YIr (Pm-3m): theory against experiment

Formation energy
- measured: -132 kJ/mol, or -0.683 eV/atom (formation enthalpy, powder, direct synthesis calorimetry at 1473 K)
- calculated, DFT (LDA): -0.787 eV/atom

Volume
- measured: 19.65 Å³/atom (diffraction)
- calculated, DFT (LDA): 18.93 Å³/atom